| crystal | space group | case | functional | remark | result | observed |
|---|---|---|---|---|---|---|
| HfCo6Si2Ge4 | P-6m2 | - | MACE-MPA-0 (machine-learned potential) | - | C44 78.44 GPa | - |
| In6Se7 | P21/m | -2% uniaxial strain along [100] | DFT-PBE | - | strain-induced change in total energy 1.659 meV atom⁻¹; tension-positive uniaxial stress -0.980 GPa | - |
| Sn3Pb6Si | R3m | - | DFT-PBEsol | - | ΔE_f 0.29 eV per atom | - |
| InGaZnO4 | R3m | +1.5% [0001] uniaxial strain | CHGNet 0.3.0 (machine-learned potential) | - | strain-induced change in total energy 1.183 meV atom⁻¹; tension-positive uniaxial stress 2.059 GPa | - |
| YNiSn | Pnma | - | DFT-PBE | - | ΔE_f -0.69 eV per atom | - |
| InBr | - | sheet | HSE06@PBE | - | theoretical minimum direct band gap 3.092 eV | - |
| Co4GeSi3 | P21 | +1.5% strain along the [001] axis, no transverse cell relaxation | DFT-PBEsol | - | strain-induced change in total energy 2.664 meV atom⁻¹; tension-positive uniaxial stress 5.386 GPa | - |
| rock-salt LiCl | Fm-3m | -2% biaxial strain in the (110) plane | PET-OMAD-S (machine-learned potential) | without LO-TO splitting | highest Γ-point phonon frequency 246 cm-1 | LiCl (Fm-3m): highest zone-centre phonon 201 cm⁻¹ (film, far-infrared transmission) |